DFT results

Q: What does r2SCAN meta-GGA give for GeSi₃O₈ [Cmmm, no. 65]?
A: The computed smallest direct gap is 4.334 eV.

Q: What does GFN1-xTB (tight binding) give for GeSi7 [R3]?
A: The volume is 20 Å³/atom.

Q: What does PET-OMat-S+D3(BJ) (machine-learned potential) give for GaAlN₂ [P3m1, no. 156]?
A: The energy of formation is -1.1 eV/atom.

Q: What does SevenNet-0 (machine-learned potential) give for CsGe [Cmcm, no. 63]?
A: The volume is 41 Å³/atom.
Measurements on CsGe (P-43n) find a volume of 39.77 Å³/atom (296 K, diffraction).

Q: What does GGA-PBE give for NdCo2Ge [Pnma]?
A: The energy of formation is -0.3 eV/atom.

Q: What does AM05 give for AgNa3O2 [R-3m]?
A: The volume is 20 Å³/atom.
As measured, AgNa3O2 (Ibam) has a volume of 14.74 Å³/atom (diffraction).

Task: estimate the GGA-PBEsol result for ScMg₂Se₃F [P6̄m2, no. 187] (+3% biaxial strain in the (0001) plane, other dimensions held).
Answer: energy relative to the unstrained cell 19.04 meV/atom and mean in-plane stress, positive in tension 5.386 GPa

Task: estimate the GGA-PBEsol result for B20 RuGe [P213] (+1.5% biaxial strain in the (001) plane) (remark: without LO-TO splitting).
Answer: top optical phonon 298 cm-1

Q: What does PET-OMat-S (machine-learned potential) give for wurtzite beryllium telluride (-1.5% biaxial strain in the (0001) plane)?
A: The volume is 22 Å³/atom.

Task: estimate the PET-MAD-S 1.6 (machine-learned potential) result for YAl₂InN₄ [Cmmm, no. 65].
Answer: volume 11 Å³/atom

Q: What does DFT-LDA give for Zn₂SSe [P3m1, no. 156]?
A: The elastic constant C33 is 142.3 GPa, the elastic constant C44 is 23.80 GPa, the Poisson's ratio (Hill average) is 0.332, the longitudinal speed of sound in a polycrystal is 4.863 km/s, the transverse speed of sound in a polycrystal is 2.440 km/s and the elastic Debye temperature is 297.4 K.

Task: estimate the optB88-vdW result for Pt₂Hg₃Sn [R3m, no. 160].
Answer: volume 23 Å³/atom

Task: estimate the GGA-PBEsol result for ZrTaNbVC4 [R3m].
Answer: energy of formation -0.7 eV/atom

Task: estimate the GGA-PBE result for SnGeSiN₄ [Pm, no. 6].
Answer: mean electron mass 0.27 m_e

Q: What does GGA-PBEsol give for YAlN₂ [P3m1, no. 156] (on the lattice of InAlN2)?
A: The mean distance to the nearest neighbour is 1.958 Å and the mean distance from the Y site to its 4 nearest neighbours is 2.142 Å.

Q: What does GGA-PBE give for rock-salt titanium nitride (+2.25% biaxial strain in the (001) plane, other dimensions held) (remark: without LO-TO splitting)?
A: The top optical phonon is 499 cm-1.

Task: estimate the optB86b-vdW result for GaGe [F4̄3m, no. 216].
Answer: density of states within about 0.2 eV of the Fermi level 0.594 states/eV per atom and mean Fermi velocity 7.437 10⁵ m/s

Q: What does GGA-PBE give for CaAgScN₂ [R3m, no. 160]?
A: The volume is 16 Å³/atom.

Q: What does GGA-PBE give for Sr₃FeWO₇ [I4mm, no. 107]?
A: The lattice constant a is 3.920 Å, the lattice constant c is 21.54 Å, the density is 6.166 g/cm³, the mean distance to the nearest neighbour is 2.103 Å, the shortest distance from O to its first shell of neighbours is 1.874 Å and the longest distance from O to its first shell of neighbours is 2.050 Å.

Q: What does GGA-PBE give for MgCuO₂ [P6̄m2, no. 187]?
A: The volume is 11 Å³/atom.

Task: estimate the GGA-PBE result for CuCo2Ge2 [Pmma] (-0.8% biaxial strain in the (100) plane).
Answer: volume 13 Å³/atom

Q: What does PET-OMAD-S (machine-learned potential) give for CdAs [Pbca, no. 61]?
A: The bulk modulus is 57 GPa.

Task: estimate the AM05 result for a 2D form of PbZnTe₂ (+0.5% biaxial strain in its plane) (remark: doubtful).
Answer: ionization energy 5.4 eV

Task: estimate the GGA-PBEsol result for Sr₂OI₂ [Cmmm, no. 65].
Answer: lowest optical phonon at the zone centre (negative if imaginary) -31.95 cm⁻¹

Q: What does GGA-PBE give for Ta₂NbCo₉ [P4/mmm, no. 123] (+1.5% uniaxial strain along [110])?
A: The lattice constant a is 3.664 Å, the lattice constant c is 10.84 Å, the density is 11.24 g/cm³, the mean distance to the nearest neighbour is 2.570 Å, the shortest distance from Nb to its first shell of neighbours is 2.570 Å and the longest distance from Nb to its first shell of neighbours is 2.611 Å.

Q: What does PBE0@PBE give for a 2D form of Mo₄Se₇S (remark: doubtful)?
A: The ionization energy is 5.8 eV.

Q: What does MACE-MPA-0 (machine-learned potential) give for Ba₂PbSnO₆ [P4/mmm, no. 123] (remark: without LO-TO splitting)?
A: The top optical phonon is 608 cm-1.

Q: What does GGA-PBE give for Mg₃ZnO₄ [P6̄m2, no. 187]?
A: The lattice constant a is 3.515 Å, the lattice constant c is 8.567 Å, the density is 3.664 g/cm³ and the mean distance to the nearest neighbour is 2.030 Å.

Task: estimate the GGA-PBEsol result for a sheet of HfSTe (+2.25% biaxial strain in its plane) (remark: doubtful).
Answer: electron affinity 5.4 eV

Task: estimate the GLLB-SC result for ZnCdSSe [Pm, no. 6] (-2% uniaxial strain along [010]).
Answer: mean electron mass 0.14 m_e

Task: estimate the EAM (force field) result for Fe2CoNi [Cmmm].
Answer: shear modulus (Hill average) 46.39 GPa, Young's modulus (Hill average) 125.4 GPa, Poisson's ratio (Hill average) 0.352, longitudinal speed of sound in a polycrystal 4.924 km/s, transverse speed of sound in a polycrystal 2.353 km/s and elastic Debye temperature 350.5 K

Q: What does r2SCAN meta-GGA give for NiCd3 [Pm-3m]?
A: The elastic constant C44 is 44.35 GPa, the Poisson's ratio (Hill average) is 0.359, the longitudinal speed of sound in a polycrystal is 3.733 km/s, the transverse speed of sound in a polycrystal is 1.751 km/s and the elastic Debye temperature is 225.9 K.